Calculated properties

Calculations on monoclinic MnGeS₄ (C2/m, monoclinic) with rVV10 yield a B0 of 45 GPa.
With DFT-r2SCAN, we obtain for cubic CaGeO₃ perovskite a B0 of 206 GPa. As measured, CaGeO3 (orthorhombic perovskite, Pnma) has a bulk modulus of 194 GPa (single crystal, high-pressure single-crystal X-ray diffraction).
Calculations on triclinic HgZnCdSSe₂ (P1, triclinic) with DFT-PBEsol (remark: doubtful: it relaxed to a cell whose proportions differ from the given one's by over 8%) yield a B0 of 59 GPa.
With MACE-MPA-0 (machine-learned potential), we obtain for orthorhombic Hf₂VMo₃Si₃ (Amm2, orthorhombic) a B0 of 212 GPa.
Calculations on rhombohedral CuMn₂GeO₆ (R3, rhombohedral) with PET-OMat-S (machine-learned potential) yield a B0 of 144 GPa.
Calculations on hexagonal Ru₄Pt (P6₃/mmc, hexagonal) with SevenNet-l3i5 (machine-learned potential) yield a B0 of 295 GPa.
With DFT-HSE06, we obtain for trigonal BaTa₂O₆ (P3̄1m, trigonal) a B0 of 97 GPa.
Calculations on CdPbO3 (R-3) with DFT-PBEsol yield a B0 of 125 GPa.
Calculations on CdHg6SeTe6 (Imm2) with Stillinger-Weber (force field) yield a B0 of 44 GPa.
Calculations on monoclinic Sc₆As₂S (C2/m, monoclinic) with PET-OMAD-S (machine-learned potential) yield a B0 of 79 GPa.
With DFT-r2SCAN, we obtain for Fe4CoNiSn6 (Immm) (remark: doubtful) a B0 of 90 GPa.
Calculations on orthorhombic LuCuSrSe₃ (Cmcm, orthorhombic) with DFT-r2SCAN yield a B0 of 54 GPa.
With PET-OMat-S (machine-learned potential), we obtain for tetragonal Rb₄Li₄SeSTe₂ (I4mm, tetragonal) a B0 of 19 GPa.
With DFT-PBEsol, we obtain for orthorhombic Au₂Sn₂Sb (Cmc2₁, orthorhombic) a B0 of 53 GPa.
With PET-OMAD-S (machine-learned potential), we obtain for tetragonal BaAu₂GaAl (I4̄m2, tetragonal) a B0 of 67 GPa.
Calculations on Sc4CoCu3 (P4/mmm) with SevenNet-l3i5 (machine-learned potential) yield a B0 of 104 GPa.
Calculations on hexagonal Au₂Ga₂Sn (P6₃/mmc, hexagonal) with PET-MAD-S 1.6 (machine-learned potential) yield a B0 of 82 GPa.
With MACE-MPA-0 (machine-learned potential), we obtain for trigonal BaSr₂FeSn₂O₉ (P3̄m1, trigonal) a B0 of 124 GPa.
Calculations on orthorhombic KSnBr₃ (Cmcm, orthorhombic) with DFT-PBEsol yield a B0 of 20 GPa.
Calculations on orthorhombic Cs₂SeTe₂ (Cmc2₁, orthorhombic) with MACE-MPA-0 (machine-learned potential) (remark: doubtful: it relaxed to a cell whose proportions differ from the given one's by over 8%) yield a B0 of 10 GPa.
Calculations on monoclinic Pd₈Sn₃Pb (Pm, monoclinic) with PET-MAD-S 1.6 (machine-learned potential) yield a B0 of 114 GPa.
With DFT-PBEsol, we obtain for monoclinic Zn₃SeTe₂ (Cc, monoclinic) a B0 of 55 GPa.
Calculations on rhombohedral W₃TeO₁₂ (R3̄, rhombohedral) with MACE-MPA-0 (machine-learned potential) yield a B0 of 52 GPa.
Calculations on monoclinic MnPt₄Fe₂Co₃ (P2/m, monoclinic) with PET-OMat-S (machine-learned potential) yield a B0 of 135 GPa.
Calculations on tetragonal Be₂GeSiAs₄ (I4̄, tetragonal) with DFT-PBEsol yield a B0 of 79 GPa.
With DFT-PBEsol, we obtain for TaCu2 (P6/mmm) a B0 of 197 GPa.
With PET-OMAD-S (machine-learned potential), we obtain for triclinic Ca₄GeTe₃Se₂ (P1, triclinic) a B0 of 41 GPa.
With MACE-MPA-0 (machine-learned potential), we obtain for WV2IrO8 (Imm2) (remark: doubtful: it relaxed to a cell whose proportions differ from the given one's by over 8%) a B0 of 181 GPa.
With DFT-r2SCAN, we obtain for cubic CaTiIrGa (F4̄3m, cubic) a B0 of 133 GPa.
With MACE-MPA-0 (machine-learned potential), we obtain for tetragonal W₄Ir₅Zn (P4/mmm, tetragonal) a B0 of 309 GPa.
With optPBE-vdW, we obtain for monoclinic LaCN₂F (P2₁/m, monoclinic) a B0 of 87 GPa.
With DFT-r2SCAN, we obtain for cubic SrAgBi (F4̄3m, cubic) a B0 of 43 GPa.